Simulation summary

Ta₅WC₃ (P3m1, trigonal)
functional: r²SCAN
calculated band gap Eg: 0.00 eV

alpha-silicon nitride
functional: GW (G0W0 from r2SCAN)
calculated band gap Eg: 7.01 eV
experimental value: optical gap 5.6 eV (powder, diffuse reflectance edge)

LiPaN2 (P2/m)
functional: r²SCAN
calculated band gap Eg: 2.06 eV

Tl2BeIn4F8 (P-4n2)
functional: HSE06
calculated band gap Eg: 2.26 eV